BiAlSeCl<sub>4</sub> [No. 82] by r2SCAN+rVV10 → highest zone-centre vibrational wavenumber excluding the longitudinal-optical (LO) shift 520 cm^-1, position of the strongest Raman peak between 120 and 400 cm⁻¹ 194 cm^-1, Raman scattering efficiency of the strongest peak in the 120–400 cm⁻¹ range 300.9 10⁻⁹ per cm and steradian, Raman efficiency summed over all non-longitudinal modes between 120 and 400 cm⁻¹ 1130.2 10⁻⁹ per cm and steradian, integrated intensity of the strongest Raman peak between 120 and 400 cm⁻¹ relative to the whole spectrum 11 %
K<sub>2</sub>PaSbO<sub>6</sub> [No. 225] by r2SCAN+rVV10 → highest zone-centre vibrational wavenumber excluding the longitudinal-optical (LO) shift 820 cm^-1, position of the strongest Raman peak between 120 and 400 cm⁻¹ 377 cm^-1, Raman scattering efficiency of the strongest peak in the 120–400 cm⁻¹ range 12.4 10⁻⁹ per cm and steradian, Raman efficiency summed over all non-longitudinal modes between 120 and 400 cm⁻¹ 18.4 10⁻⁹ per cm and steradian, integrated intensity of the strongest Raman peak between 120 and 400 cm⁻¹ relative to the whole spectrum 7 %
Na<sub>2</sub>TaNbO<sub>6</sub> [No. 146] by r2SCAN+rVV10 → highest zone-centre vibrational wavenumber excluding the longitudinal-optical (LO) shift 939 cm^-1, position of the strongest Raman peak between 120 and 400 cm⁻¹ 179 cm^-1, Raman scattering efficiency of the strongest peak in the 120–400 cm⁻¹ range 1645.9 10⁻⁹ per cm and steradian, Raman efficiency summed over all non-longitudinal modes between 120 and 400 cm⁻¹ 4303.0 10⁻⁹ per cm and steradian, integrated intensity of the strongest Raman peak between 120 and 400 cm⁻¹ relative to the whole spectrum 24 %
Cs<sub>2</sub>GeOSe<sub>2</sub> [No. 12] by r2SCAN+rVV10 → highest zone-centre vibrational wavenumber excluding the longitudinal-optical (LO) shift 646 cm^-1, position of the strongest Raman peak between 120 and 400 cm⁻¹ 198 cm^-1, Raman scattering efficiency of the strongest peak in the 120–400 cm⁻¹ range 348.6 10⁻⁹ per cm and steradian, Raman efficiency summed over all non-longitudinal modes between 120 and 400 cm⁻¹ 436.0 10⁻⁹ per cm and steradian, integrated intensity of the strongest Raman peak between 120 and 400 cm⁻¹ relative to the whole spectrum 43 %
2H-BaNiO3 [P63/mmc] by r2SCAN+U → highest zone-centre vibrational wavenumber excluding the longitudinal-optical (LO) shift 647 cm^-1, wavenumber of the most intense Raman band 642 cm^-1, Raman scattering efficiency of the strongest peak above 50 cm⁻¹ 1696.6 10⁻⁹ per cm and steradian, total Raman dS/dΩ (non-LO modes with ω > 50 cm⁻¹) 3236.4 10⁻⁹ per cm and steradian, area fraction of the most intense Raman band among all bands above 50 cm⁻¹ (excluding longitudinal modes) 52 %
NaSbN2 [R-3m] by DFT-r2SCAN → highest zone-centre vibrational wavenumber excluding the longitudinal-optical (LO) shift 587 cm^-1, wavenumber of the most intense Raman band 587 cm^-1, Raman scattering efficiency of the strongest peak above 50 cm⁻¹ 792.2 10⁻⁹ per cm and steradian, total Raman dS/dΩ (non-LO modes with ω > 50 cm⁻¹) 808.3 10⁻⁹ per cm and steradian, area fraction of the most intense Raman band among all bands above 50 cm⁻¹ (excluding longitudinal modes) 98 %
alpha-B<sub>2</sub>O<sub>3</sub> [No. 152] by DFT-r2SCAN → highest zone-centre vibrational wavenumber excluding the longitudinal-optical (LO) shift 1476 cm^-1, Raman scattering efficiency of the strongest peak above 50 cm⁻¹ 18.4 10⁻⁹ per cm and steradian, total Raman dS/dΩ (non-LO modes with ω > 50 cm⁻¹) 95.9 10⁻⁹ per cm and steradian, area fraction of the most intense Raman band among all bands above 50 cm⁻¹ (excluding longitudinal modes) 19 %
BaHgO2 [R-3m] by DFT-r2SCAN → highest zone-centre vibrational wavenumber excluding the longitudinal-optical (LO) shift 643 cm^-1, position of the strongest Raman peak between 120 and 400 cm⁻¹ 197 cm^-1, Raman scattering efficiency of the strongest peak in the 120–400 cm⁻¹ range 581.6 10⁻⁹ per cm and steradian, Raman efficiency summed over all non-longitudinal modes between 120 and 400 cm⁻¹ 581.6 10⁻⁹ per cm and steradian, Raman peak area ratio A(strongest, 120–400 cm⁻¹)/A(total above 50 cm⁻¹) for non-LO modes 61 %
ScSnCl4F [C2] by r2SCAN+rVV10 → highest zone-centre vibrational wavenumber excluding the longitudinal-optical (LO) shift 457 cm^-1, position of the strongest Raman peak between 120 and 400 cm⁻¹ 286 cm^-1, Raman scattering efficiency of the strongest peak in the 120–400 cm⁻¹ range 140.0 10⁻⁹ per cm and steradian, Raman efficiency summed over all non-longitudinal modes between 120 and 400 cm⁻¹ 382.4 10⁻⁹ per cm and steradian, integrated intensity of the strongest Raman peak between 120 and 400 cm⁻¹ relative to the whole spectrum 18 %
ThC4 [C2/m] by DFT-r2SCAN → highest zone-centre vibrational wavenumber excluding the longitudinal-optical (LO) shift 1311 cm^-1, frequency of the lowest-lying optical mode 84 cm^-1, phonon ω<sub>rms</sub> 652 cm^-1
NaCa<sub>2</sub>IO<sub>6</sub> [No. 148] by DFT-r2SCAN → highest zone-centre vibrational wavenumber excluding the longitudinal-optical (LO) shift 731 cm^-1, position of the strongest Raman peak between 700 and 1400 cm⁻¹ 731 cm^-1, Raman scattering efficiency of the strongest peak in the 700–1400 cm⁻¹ range 264.9 10⁻⁹ per cm and steradian, Raman efficiency summed over all non-longitudinal modes between 700 and 1400 cm⁻¹ 264.9 10⁻⁹ per cm and steradian, integrated intensity of the strongest Raman peak between 700 and 1400 cm⁻¹ relative to the whole spectrum 57 %; vs lab value: NaCa2IO6 (P21/c): highest zone-centre phonon = 721 cm⁻¹ (powder, Raman spectroscopy)
GdReH4 [Cmcm] by DFT-r2SCAN → highest zone-centre vibrational wavenumber excluding the longitudinal-optical (LO) shift 1880 cm^-1, frequency of the lowest-lying optical mode 86 cm^-1, in-phase vibration frequency of H and its periodic replicas 1230 cm^-1
KOCN [Pnma] by DFT-r2SCAN → highest zone-centre vibrational wavenumber excluding the longitudinal-optical (LO) shift 2301 cm^-1, wavenumber of the most intense Raman band 128 cm^-1, Raman scattering efficiency of the strongest peak above 50 cm⁻¹ 96.1 10⁻⁹ per cm and steradian, total Raman dS/dΩ (non-LO modes with ω > 50 cm⁻¹) 275.0 10⁻⁹ per cm and steradian, area fraction of the most intense Raman band among all bands above 50 cm⁻¹ (excluding longitudinal modes) 35 %
Cs<sub>3</sub>TaS<sub>4</sub> [No. 217] by r2SCAN+rVV10 → highest zone-centre vibrational wavenumber excluding the longitudinal-optical (LO) shift 425 cm^-1, position of the strongest Raman peak between 120 and 400 cm⁻¹ 181 cm^-1, Raman scattering efficiency of the strongest peak in the 120–400 cm⁻¹ range 428.0 10⁻⁹ per cm and steradian, Raman efficiency summed over all non-longitudinal modes between 120 and 400 cm⁻¹ 452.7 10⁻⁹ per cm and steradian, integrated intensity of the strongest Raman peak between 120 and 400 cm⁻¹ relative to the whole spectrum 68 %
Ti<sub>2</sub>CuH<sub>2</sub> [No. 139] by DFT-r2SCAN → highest zone-centre vibrational wavenumber excluding the longitudinal-optical (LO) shift 1353 cm^-1, frequency of the lowest-lying optical mode 158 cm^-1, vibrational frequency of H with all other atoms fixed 1248 cm^-1
SiS<sub>2</sub> [No. 33] by DFT-r2SCAN → highest zone-centre vibrational wavenumber excluding the longitudinal-optical (LO) shift 571 cm^-1, position of the strongest Raman peak between 120 and 400 cm⁻¹ 314 cm^-1, Raman scattering efficiency of the strongest peak in the 120–400 cm⁻¹ range 881.7 10⁻⁹ per cm and steradian, Raman efficiency summed over all non-longitudinal modes between 120 and 400 cm⁻¹ 1251.6 10⁻⁹ per cm and steradian, integrated intensity of the strongest Raman peak between 120 and 400 cm⁻¹ relative to the whole spectrum 52 %; vs lab value: SiS2 (bulk chain structure of edge-sharing tetrahedra, Ibam): highest zone-centre phonon = 630 cm⁻¹ (Raman)